DFT results

With HSE06, we obtain for In2O3 (diindium trioxide) (C2/m) (+1.5% uniaxial strain along [100]) a calculated minimum direct energy gap of 2.253 eV, an E_strained − E_unstrained of 0.790 meV atom⁻¹ and an applied uniaxial stress (σ > 0 for tension) of 1.354 GPa. Measurements on unstrained In2O3 (cubic bixbyite, Ia-3) find a band gap of 2.9 eV.

With HSE06+BSE, we obtain for Al3AsP2 (P3m1) (at 1 GPa) a n_BSE(589 nm) of 3.164.

Calculations on NbPtIn (F-43m) with SCAN yield an average volume per atom of 20 Å³/atom.

Calculations on BiO4Sc (P2/c) with LDA yield an electron effective mass m* of 0.36 m0.